Hf₃Sr₄O₁₀ (space group I4/mmm) | hybrid DFT (HSE06) | computed minimum vertical gap between the valence and conduction bands 5.52 eV | computed E_gap with SO coupling 5.27 eV | computed SOC-corrected minimum direct gap 5.43 eV
V₂Gd₂O₇ (space group P1̄) | hybrid DFT (HSE06) | computed minimum vertical gap between the valence and conduction bands 2.71 eV
ordered Na₀.₅Li₀.₅O (space group P6₃/mmc) | hybrid DFT (HSE06) | computed minimum vertical gap between the valence and conduction bands 3.71 eV | computed E_gap with SO coupling 3.70 eV
PbPdTi (space group F4̄3m) | hybrid DFT (HSE06) | computed minimum vertical gap between the valence and conduction bands 1.49 eV | computed E_gap with SO coupling 0.57 eV | computed SOC-corrected minimum direct gap 1.33 eV
SnO (space group Pbcm) | hybrid DFT (HSE06) | computed minimum vertical gap between the valence and conduction bands 2.44 eV | computed E_gap with SO coupling 2.30 eV | computed SOC-corrected minimum direct gap 2.43 eV; vs experimental value: SnO (P4/nmm): smallest direct gap 2.27 eV, band gap 0.7 eV (indirect, optical absorption)
KCaCl3 (space group Pm-3m) | hybrid DFT (HSE06) | computed minimum vertical gap between the valence and conduction bands 6.44 eV | computed E_gap with SO coupling 6.12 eV
VScSr₂O₆ (space group Fm3̄m) | hybrid DFT (HSE06) | computed minimum vertical gap between the valence and conduction bands 2.74 eV | computed E_gap with SO coupling 2.67 eV
BaNb₂O₁₁P₂ (space group R3̄m) | DFT (r2SCAN) | computed minimum vertical gap between the valence and conduction bands 2.51 eV; vs experimental value: band gap 3.55 eV (powder, UV/Vis spectroscopy)
Sr2FeNbO6 (space group P21/c) | hybrid DFT (HSE06) | computed minimum vertical gap between the valence and conduction bands 3.54 eV
TlOBr (space group Pmmn) | hybrid DFT (HSE06) | computed minimum vertical gap between the valence and conduction bands 1.76 eV | computed E_gap with SO coupling 1.52 eV | computed SOC-corrected minimum direct gap 1.67 eV
CBTSe (space group Ama2) | hybrid DFT (HSE06) | computed minimum vertical gap between the valence and conduction bands 1.57 eV | computed E_gap with SO coupling 1.50 eV | computed SOC-corrected minimum direct gap 1.50 eV; vs experimental value: band gap 1.72 eV (orthorhombic), band gap 1.72 eV (powder)
CoTiP₂O₈ (space group P1̄) | hybrid DFT (HSE06) | computed minimum vertical gap between the valence and conduction bands 3.51 eV